Compound  Space group  System  Method  Calculated minimum direct band gap [eV]  measured
cubic ordered GaAs0.25P0.75  P-43m, No. 215  +1.2% [110] uniaxial strain  HSE06@PBE  1.836  -
SC16 cuprous bromide  -  at 6 GPa  LAK  1.196  CuBr (cubic, F-43m) at ambient pressure: band gap 2.94 eV (293 K)
cubic barium aluminum tantalate  Fm-3m, No. 225  -  GW (G0W0@PBE)  5.232  -
cubic titania  Fm-3m, No. 225  at the lattice parameters of ZrO2  DFT (LDA)  1.368  unstrained TiO2 (anatase, I41/amd): smallest direct gap 3.5 eV
ZrI4  P2/c  -  HSE06@PBE  2.826  -
Bi1 Sb1 Se3  -  2D sheet, in-plane εxx = εyy = +2.4%  DFT-HSE06  1.434  -
orthorhombic O6 Pb2 Sn1 Ti1  Pmm2, No. 25  sheared by +6.75% between the [100] and [001] axes  DFT-PBEsol  1.884  -
CdZnH2F2  Cmmm  at 10 GPa  DFT-PBEsol  0.817  -
anatase-type SnO2  I41/amd  -  GW (G0W0@PBE)  3.050  SnO2 (P42/mnm): band gap 3.7 eV (n-type)
orthorhombic Hf1 Lu1 N1 O2  Pmma, No. 51  -  DFT-r2SCAN  1.694  -
tetragonal ordered In0.25Sc0.25Al0.5N  P-42m, No. 111  at the lattice parameters of InGaAl2N4  rVV10  2.703  -
BiAsSe2Te  R3m  -  GW (G0W0@PBE)  0.647  -
zinc(II) oxide  -  at 20 GPa  HSE06@PBE  2.753  ZnO (wurtzite, P63mc) at ambient pressure: band gap 3.4 eV (300 K)
rhombohedral Cd1 In1 O4 Sc1  R3m, No. 160  under biaxial strain of +1.6% in the (0001) plane  AM05  1.303  -
cubic Cl1 F1 Pb1  F-43m, No. 216  -  LDA (VWN)  3.994  Cl1 F1 Pb1 (P4/nmm): band gap 5.2 eV (single crystal, reflection spectroscopy)
trigonal ordered W0.5Mo0.5S1.5Te0.5  P3m1, No. 156  under biaxial strain of -3% in the (0001) plane  PBE+D3(BJ)  0.993  -
thallous iodide  -  2D sheet  LAK  3.219  -
trigonal ordered GaAs0.875P0.125  P3m1, No. 156  under biaxial strain of -0.8% in the (0001) plane  HSE06@PBE  1.446  -
monoclinic ordered Ga0.4Al0.6P0.6As0.4  Cm, No. 8  under biaxial strain of -4.5% in the (100) plane  DFT-r2SCAN  1.754  -
monoclinic Ge1 N4 Si2  Pm, No. 6  ε_biax = +1.5% in the (100) plane, all other strains zero  HSE06@PBE  4.745  -
tetragonal ordered Zr0.75Ti0.25O2  P-4m2, No. 115  at 10 GPa  revPBE  2.352  -
orthorhombic yttrium sesquiselenide  Pnma, No. 62  -  HSE06@PBE  1.160  -
trigonal Al1 K1 O4 Sn1  P31c, No. 159  -  PBE0@PBE  5.246  -
BaSnO2  P4mm  -  DFT-PBEsol  1.147  -
tetragonal Al2 Bi1 O6 Sc1  P4/mmm, No. 123  at the lattice parameters of LuBiAl2O6  DFT-r2SCAN  3.017  -
Bi2 Se1 Te2  -  2D sheet  HSEsol  1.677  -
θ-aluminium oxide  -  +1% [010] uniaxial strain  PBE0  7.229  unstrained Al2O3 (α (corundum), R-3c): band gap 9.0 eV (approximate value)
orthorhombic Cd2 Se1 Te2 Zn1  Imm2, No. 44  under biaxial strain of +2% in the (100) plane  GLLB-SC  0.896  -
trigonal Al1 As1 In2 P2  P3m1, No. 156  under biaxial strain of -1.5% in the (0001) plane  DFT (LDA)  0.810  -
CdZn3S4  Pm  -  DFT-PBE  1.835  Cd0.25Zn0.75S (alloy, P63mc): band gap 3.2 eV (film, optical absorption)
orthorhombic indium monochloride  Cmcm, No. 63  -  HSE06@PBE  1.789  -
tetragonal ordered RbTa0.5Nb0.5O3  P4/mmm, No. 123  at the lattice parameters of K2TaNbO6  DFT-r2SCAN  2.296  -